crystal  symmetry  system  theory  remark  result  experiment
orthorhombic Hg2MgZnSe4  #40  -  HSE06  -  volume per atom 27.0 Å³ per atom  -
tetragonal InGa3P2Sb2  #119  -  PBEsol  -  E_form -0.14 eV atom⁻¹  -
SnPt2S2Se4  Cm  -  r2SCAN+D3(BJ)  -  E_form -0.49 eV atom⁻¹  -
FeCoPtPd  Pmmm  -  PBEsol  -  DOS near E_F (about ±0.2 eV) 0.749 states/eV per atom; average v_F 3.495 10⁵ m/s; spin polarization P close to the Fermi level -51.88 %; largest local magnetic moment (spin contribution) 2.985 Bohr magnetons; orbital magnetic moment μ_L of the most magnetic species 0.060 Bohr magnetons  -
monoclinic Ca4GeTe2S3  #5  under uniaxial strain of -2.4% in the [100] direction, other dimensions fixed  SevenNet-l3i5 (machine-learned potential)  -  strain energy 4.243 meV atom⁻¹; uniaxial tensile stress (negative in compression) -2.162 GPa  -
WTeO6  P3  -  evGW0@r2SCAN  -  calculated bandgap 3.79 eV  -
C7H7NO2S4  P21/c  at 2 GPa  r2SCAN+D3(BJ)  -  volume per atom 10.7 Å³ per atom  C7H7NO2S4 (P21/c) at ambient pressure: volume 11.97 Å³/atom (100 K, diffraction)
trigonal Re3S4Te2  #156  -  HSE06+D3(BJ)  doubtful: it includes the strain energy of another functional's geometry  E_form -0.14 eV atom⁻¹  -